Simulation summary

r2SCAN+rVV10 predicts that SnNbS2 [P63/mmc] has a shear modulus μ of 33 GPa and a Young's modulus of 86 GPa.
Boltzmann equation in r2SCAN gives NaAgIn2Se4 [R-3m] (temperature: 300) a r2SCAN BTE lattice thermal conductivity at 300 K, averaged over x, y and z of 0.90 W/mK, a r2SCAN BTE phonon thermal conductivity κph in the direction of poorest heat conduction at 300 K of 0.51 W/mK, a κph anisotropy ratio (max/min, 300 K, r2SCAN-BTE) of 2.16, a mean relative spectral width of the phonon modes at 300 K from Boltzmann transport theory at the r²SCAN level of 7.47 % and a wave-like tunneling fraction of the lattice thermal conductivity at 300 K from the Boltzmann transport equation with r2SCAN of 34.63 %.
In the lab, Sn4RuMg (I4/mcm) shows a volume of 21.21 Å³/atom (diffraction). r2SCAN predicts that tetragonal Sn4RuMg [I4/mcm, tetragonal] has an average volume per atom of 21.6 A^3/atom.
In experiments on InTe (I4/mcm), the bulk modulus is 28.7 GPa (high-pressure diffraction). r2SCAN+rVV10 gives rhombohedral indium(II) telluride (InTe) [R3m, rhombohedral] an incompressibility of 23 GPa.